Simulation summary

| Formula | Space group | System | Method | Remark | Result | experiment |
|---|---|---|---|---|---|---|
| monoclinic Ti$_{6}$C$_{5}$ | C2/m | - | DFT (r2SCAN) | - | Allen-Dynes logarithmic average frequency ω$_{ln}$ calculated with the r2SCAN functional 49.2 meV; λ⟨ω²⟩ (r2SCAN) 749 meV² | - |
| orthorhombic Na$_{3}$Ag$_{3}$Ga$_{8}$(010) slab | Immm | - | DFT (r2SCAN) | - | γ$_{surf}$ 0.67 J m-2 | - |
| tetragonal MgCdGe$_{2}$P$_{4}$ | I-4 | - | r²SCAN+rVV10 | - | r2SCAN Boltzmann-transport lattice thermal conductivity κ$_{l}$ along the best-conducting direction at 300 K 13.85 W/mK | - |
| Nb6GaC4 | Cmcm | - | DFT (r2SCAN) | - | spectral bandwidth of optical hyperbolicity 0.00 eV; C* 3; CIE L* 77; CIE a* -1; b* 3; lowest of the three principal plasma energies 2.63 eV | - |
| zincblende gallium(III) phosphide | - | - | hybrid DFT (HSE06) | - | computed smallest valence-to-conduction band separation at the same k-point 2.72 eV; computed fundamental gap including spin–orbit effects 2.24 eV; density 4.09 g/cm3; energy above the lowest-energy combination of other phases -453 meV/atom | smallest direct gap = 2.78 eV (E0 end point of the alloy series), band gap = 2.3 eV (zincblende, 300 K), density = 4.13 g/cm³ (theoretical density) |
| tetragonal CuBe$_{2}$GaS$_{4}$(102) slab | I-42m | - | DFT (r2SCAN) | - | ionization energy 5.31 eV | - |
| tetragonal AuPb$_{3}$(111) slab | I-42m | - | r²SCAN+rVV10 | - | γ$_{surf}$ 0.63 J m-2 | - |
| MoO3 | Pbcn | - | DFT-PBEsol | without LO-TO splitting | highest Γ-point phonon frequency 1017 1/cm | MoO3 (Pnma): highest zone-centre phonon = 996 cm⁻¹ (298 K, b_u Mo-O stretch, infrared) |
| MgHfO3 | R-3 | temperature: 600 | DFT (r2SCAN) | - | lattice thermal conductivity κ$_{L}$ in the c direction at 600 K from the phonon BTE with the r2SCAN functional 4.36 W/mK | - |
| β-zirconium monosilicide | Cmcm | - | DFT (r2SCAN) | - | electrical resistivity of a square nanowire 8 nm wide at 300 K (r2SCAN, with any SOC correction) 32.4 uOhm cm; r2SCAN Drude scattering time τ of electrons at 300 K, including any SOC correction 27.1 fs; electrical resistivity due to phonon scattering at 77 K in the Ziman approximation, using r2SCAN with any correction for spin-orbit interaction 1.29 uOhm cm; unscreened free-carrier plasma energy (r2SCAN meta-GGA, any SOC correction included) 3.67 eV; (1/ρ)(dρ/dT) of the phonon-limited resistivity at 300 K in r2SCAN with any SOC correction 0.403 % per K; ratio of the resistivity along the least conductive direction to that along the most conductive 1.31 | - |
| monoclinic CuGaTeS | Cc | - | DFT (r2SCAN) | - | r2SCAN Boltzmann-transport lattice thermal conductivity κ$_{l}$ along the best-conducting direction at 300 K 8.98 W/mK; r2SCAN gain in phonon thermal conductivity at 300 K with all elements monoisotopic 1.32 % | - |
| hexagonal FeInO$_{3}$(11-20) slab | - | - | r²SCAN+U | - | γ$_{surf}$ 1.39 J m-2 | - |
| monoclinic praseodymium diphosphide | P2$_{1}$/c | - | r²SCAN+rVV10 | - | formation energy from the elements -1.21 eV per atom | - |
| C40 tantalum digermanide | - | - | DFT (r2SCAN) | - | cell volume per atom 16.0 A^3/atom | volume = 15.79 Å³/atom (diffraction) |
| orthorhombic Fe$_{2}$Ni$_{5}$Ga | Fmmm | - | r²SCAN+DMFT at 600 K with a fixed double counting | - | resistivity change with the assumed scattering rate scaled by 0.1 7 %; S²σ (paramagnetic, DMFT, T = 600 K) 0.2 μW/(cm K²); κ$_{e}$(600 K) from paramagnetic DMFT 15.2 W/mK | - |
| double perovskite Ca2CoReO6 | - | - | PBEsol+DMFT at 600 K with no U on the anions | - | photon energy at α = 5 × 10⁴ cm⁻¹ for an insulator in DMFT 1.5 eV; optical absorption coefficient α at λ = 633 nm (DMFT) 18.7 per μm; 633 nm optical reflectivity within DMFT 30 %; paramagnetic-phase gap from DMFT optics 1.2 eV; solar-weighted absorptance of the 200-nm-thick insulator film from dynamical mean-field theory 62 % | - |